{"formula": "monoclinic Ti₃TaNb₂C₆", "sg": "P2/m", "xc": "DFT-PBE", "near-Fermi-level density of states (DOS, window half-width ≈ 0.4 eV) [states/eV per atom]": 0.302}
{"formula": "tetragonal Ag₂NiSn", "sg": "P4/nmm", "case": "+3% biaxial strain in the (110) plane", "xc": "vdW-DF2", "near-Fermi-level density of states (DOS, window half-width ≈ 0.2 eV) [states/eV per atom]": 0.493}
{"formula": "VNbO4", "sg": "Cmmm", "case": "-4.5% uniaxial strain along [100], other dimensions held", "xc": "DFT-PBE", "near-Fermi-level density of states (DOS, window half-width ≈ 0.2 eV) [states/eV per atom]": 0.657, "spin polarization P close to the Fermi level [%]": 84.79, "largest atomic spin magnetic moment [Bohr magnetons]": 1.180}
{"formula": "kyanite (Al₂SiO₅)", "case": "-3% uniaxial strain along [001]", "xc": "DFT-PBEsol", "hole effective mass (harmonic mean over directions) [mₑ]": 2.547, "E_strain [meV atom⁻¹]": 8.207, "uniaxial stress σ (positive in tension) [GPa]": -9.156}
{"formula": "trigonal Ga₂AlP₃", "sg": "P3m1", "case": "-1.2% uniaxial strain along [1-100]", "xc": "HSE06@PBE", "theoretical E_gap [eV]": 2.13}
{"formula": "tetragonal Na₂La₂Si₃O₁₀", "sg": "I4/mmm", "xc": "SevenNet-l3i5+D3(BJ) (machine-learned potential)", "mean atomic volume [Å³ per atom]": 10.6}
{"formula": "cubic Li₂AuSn", "sg": "F-43m", "case": "+2.4% biaxial strain in the (111) plane, other dimensions held", "xc": "revTPSS", "near-Fermi-level density of states (DOS, window half-width ≈ 0.2 eV) [states/eV per atom]": 0.262, "mean magnitude of the group velocity on the Fermi surface [10⁵ m/s]": 10.27}
{"formula": "hexagonal ordered Si₀.₅Ge₀.₅", "sg": "P6₃/mmc", "xc": "LDA (VWN)", "near-Fermi-level density of states (DOS, window half-width ≈ 0.2 eV) [states/eV per atom]": 0.351, "mean magnitude of the group velocity on the Fermi surface [10⁵ m/s]": 11.69}
{"formula": "trigonal Hf₂ZrS₅Se", "sg": "P3m1", "case": "+1.5% biaxial strain in the (0001) plane, other dimensions held", "xc": "HSE06@PBE", "theoretical E_gap [eV]": 1.64}
{"formula": "trigonal WSSe", "sg": "P-3m1", "experimental value": "WSSe (P3m1): optical gap = 1.89 eV (film, 1 layer, 4 K, reflectance contrast and photoluminescence)", "xc": "GW (G0W0 from PBE)", "remark": "doubtful", "theoretical E_gap [eV]": 0.00}
{"formula": "Ti2I3Br3", "sg": "Pm", "xc": "PBE+D3(BJ)", "enthalpy of formation [eV per atom]": -1.27}
{"formula": "tetragonal TiCu", "sg": "P4/mmm", "xc": "DFT-PBE", "magnetic moment per atom [μB per atom]": 0.46}
{"formula": "HfSn2S5Se", "sg": "P3m1", "xc": "optB88-vdW", "remark": "doubtful: it includes the strain energy of another functional's geometry", "enthalpy of formation [eV per atom]": -0.86}
{"formula": "trigonal ordered ZrGe₀.₅Si₀.₅O₄", "sg": "P3", "case": "+1.5% uniaxial strain along [11-20]", "xc": "CHGNet 0.3.0+D3(BJ) (machine-learned potential)", "E_strain [meV atom⁻¹]": 0.556, "uniaxial stress σ (positive in tension) [GPa]": 0.543}
{"formula": "monoclinic ordered NiGe₀.₂₅Si₀.₇₅", "sg": "P2₁", "xc": "DFT-PBEsol", "enthalpy of formation [eV per atom]": -0.53}
{"formula": "rhombohedral ordered Sc₀.₅Ga₀.₅N", "sg": "R-3m", "case": "+1% biaxial strain in the (10-10) plane", "xc": "HSE03", "theoretical direct band gap [eV]": 3.629}
{"formula": "B2 TiRu", "case": "at 4.5 GPa", "xc": "DFT (LDA)", "remark": "without LO-TO splitting", "highest optical phonon frequency at Γ [1/cm]": 243}
{"formula": "tetragonal Mn₃Zn", "sg": "I4/mmm", "xc": "DFT-PBEsol", "remark": "doubtful", "mass density [g/cm^3]": 8.089}
{"formula": "rhombohedral perovskite LaAlO₃", "case": "+2.25% uniaxial strain along [11-20]", "xc": "MACE-MPA-0 (machine-learned potential)", "E_strain [meV atom⁻¹]": 4.665, "uniaxial stress σ (positive in tension) [GPa]": 6.215}
{"formula": "rhombohedral ZnGeN₂", "sg": "R-3m", "xc": "optB88-vdW", "K_0 [GPa]": 197}
{"formula": "cubic NiCo₂Se₄", "sg": "Fd-3m", "case": "-1% biaxial strain in the (001) plane", "xc": "DFT-PBEsol", "near-Fermi-level density of states (DOS, window half-width ≈ 0.4 eV) [states/eV per atom]": 0.489, "E_strain [meV atom⁻¹]": 2.095, "avg. in-plane stress (+ = tension) [GPa]": -2.075}
{"formula": "Hf2SnSiO8", "sg": "I-4m2", "xc": "r2SCAN+D3(BJ)-ATM", "static dielectric constant κ": 37.8}
{"formula": "monoclinic NiAg₃In₈", "sg": "C2", "case": "+0.5% uniaxial strain along [001]", "xc": "DFT-PBEsol", "E_strain [meV atom⁻¹]": 0.039, "uniaxial stress σ (positive in tension) [GPa]": 0.291}
{"formula": "orthorhombic ordered SrZr₀.₅Ti₀.₅O₃", "sg": "Amm2", "xc": "LDA+U", "electron effective mass [mₑ]": 0.73}